Simulation summary

tetragonal Bi₂O₂Se (#139) (+1.5% axial strain along [100] at fixed cross-section) was studied in HSE06 hybrid DFT, where its computed smallest direct gap equals 1.969 eV, its hole mass (harmonic mean over directions) equals 0.459 m_e, its energy relative to the unstrained cell equals 2.148 meV/atom and its uniaxial stress, positive in tension equals 2.490 GPa. In the lab, unstrained Bi2O2Se (I4/mmm) shows a hole mass of 0.3 m_e (single crystal, transverse, ARPES).
Within AM05, tetragonal Fe₅Si₇ (#107) is found to have a magnetic moment of 0.14 μB/atom.
Within GGA-PBEsol, tetragonal CrFe₂Ni₉ (#123) is found to have a magnetic moment of 0.96 μB/atom.
Within HISS, La10Ag8LiZn (I4/mmm) is found to have a computed band gap of 0.00 eV.
Within GGA-PBEsol, scheelite-type BaMoO4 (I41/a) is found to have a bulk modulus of 63 GPa. Experimentally, BaMoO4 (I41/a) has a bulk modulus of 56 GPa (scheelite, high-pressure synchrotron powder X-ray diffraction).
Within GGA-PBEsol, tetragonal MnCo₄Al₅ (#123) is found to have a lattice constant a of 2.820 Å, a lattice constant c of 14.45 Å, a density of 6.151 g/cm³, a mean distance to the nearest neighbour of 2.453 Å, a shortest distance from Al to its first shell of neighbours of 2.442 Å and a longest distance from Al to its first shell of neighbours of 3.149 Å.
monoclinic MnFe₆ (#12) ([010] axis strained uniaxially by +3%) was studied in GGA-PBEsol (remark: not the ground state; doubtful), where its longest distance from Fe to its first shell of neighbours equals 2.484 Å and its mean transverse strain equals -0.142 %.
WRh3 (Pm-3m) was studied in WC (remark: doubtful: it includes the strain energy of another functional's geometry), where its energy relative to the P63/mmc structure equals 56.77 meV/atom.
Within rev-vdW-DF2, monoclinic NbSn₃S₂Se₆ (#10) is found to have a volume of 24.8 Å³/atom.
In2Al2Se3Te (Pm) was studied in SevenNet-l3i5+D3(BJ) (machine-learned potential), where its formation energy equals -0.50 eV/atom.
MnPdP (Pmmn) (spins 90° spiral) was studied in GGA-PBEsol, where its magnetic moment equals 0.00 μB/atom.
Within r2SCAN meta-GGA, tetragonal InAl₄As₄Sb (#119) is found to have a bulk modulus of 68 GPa.
Within GGA-PBEsol, MgLi2SiS4 (I-42m) is found to have an extinction coefficient at 193 nm of 1.252.
Within GGA-PBEsol, tetragonal CaCoNiGa₂ (#131) is found to have a density of states within about 0.2 eV of the Fermi level of 0.544 states/eV per atom.
Within GGA-PBEsol, cubic Li₃Ge (#225) is found to have a volume of 14.6 Å³/atom.
orthorhombic Hf₃Pd₄Si₄ (#71) (using the Nb₃Pd₄Si₄ cell parameters) was studied in GGA-PBEsol (remark: doubtful: the average over energy may be far from the value at the Fermi level itself, and can even change the other way), where its density of states within about 0.4 eV of the Fermi level equals 0.324 states/eV per atom.
monoclinic ScMg₅ (#8) (at 1 GPa) was studied in r2SCAN meta-GGA, where its volume equals 22.4 Å³/atom.
tetragonal MgF₂ ((110) plane strained biaxially by +3%, remaining dimensions unchanged) was studied in GGA-PBEsol, where its static dielectric constant equals 6.1. In the lab, unstrained MgF2 (P42/mnm) shows a static permittivity of 5.5.
tetragonal NbTa₂Fe₃ (#123) was studied in GGA-PBEsol, where its magnetic moment equals 0.44 μB/atom.
Within HSE06 hybrid DFT, Ti2Fe2Rh2InAl (P-4m2) (remark: without LO-TO splitting) is found to have a highest zone-center phonon of 379 cm-1.
Within r2SCAN+D4, hexagonal GaAl₂C (#194) is found to have a formation energy of -0.09 eV/atom.
hexagonal Hf₆VSb₂ (#189) (at 6 GPa) was studied in LAK, where its density of states within about 0.2 eV of the Fermi level equals 0.663 states/eV per atom.
FeRu2 (I4/mmm) was studied in GAM, where its magnetic moment equals 0.00 μB/atom.
Within DFT-LDA, trigonal MgCd₄Zn₃S₈ (#156) ([0001] axis strained uniaxially by +1.6%) is found to have an electron effective mass of 0.14 m_e.
Within GGA-PBEsol, tetragonal Nd₂MnReSn₂ (#115) is found to have a density of 9.089 g/cm³, a mean distance to the nearest neighbour of 2.845 Å, a lattice constant a of 4.432 Å, a lattice constant c of 7.135 Å and a mean distance from the Sn site to its 4 nearest neighbours of 2.714 Å.
C6H6N2O2Se (P-1) was studied in rVV10 (remark: without LO-TO splitting), where its highest zone-center phonon equals 3340 cm-1.
Within r2SCAN meta-GGA, orthorhombic RuCo₂GeSi₂ (#38) ([001] axis strained uniaxially by +1%) is found to have a magnetic moment of 0.31 μB/atom.
hexagonal Mg₂In₂O₅ (#194) was studied in WC, where its electron effective mass equals 0.24 m_e.
tetragonal VMn₄Mo₅ (#123) was studied in HSE06 hybrid DFT, where its computed band gap equals 0.00 eV.
orthorhombic Li₂HgGeS₂Se₂ (#42) (+1% equibiaxial strain in (001)) was studied in CHGNet 0.3.0 (machine-learned potential), where its volume equals 24.3 Å³/atom.
trigonal VMo₂Se₂Te₄ (#156) was studied in HISS, where its magnetic moment equals 0.11 μB/atom.
Hf2ZrO (Cc) (-0.5% biaxial strain in the (001) plane) was studied in MACE-MPA-0 (machine-learned potential), where its energy relative to the unstrained cell equals 0.751 meV/atom and its mean in-plane stress, positive in tension equals -1.372 GPa.